Calculated properties

With DFT-r2SCAN, we obtain for ZrAsSe in P4/nmm a volume of 19.9 Å³/atom.
Calculations on Na2MgSi2O6 in Fdd2 with DFT-r2SCAN yield a volume of 12.9 Å³/atom.
With DFT-r2SCAN, we obtain for AlRbF4 in Pmmn a volume of 13.6 Å³/atom. As measured, it has a volume of 13.51 Å³/atom (diffraction).
Calculations on Ba4HfO6 in R-3c with DFT-r2SCAN yield a volume of 18.3 Å³/atom.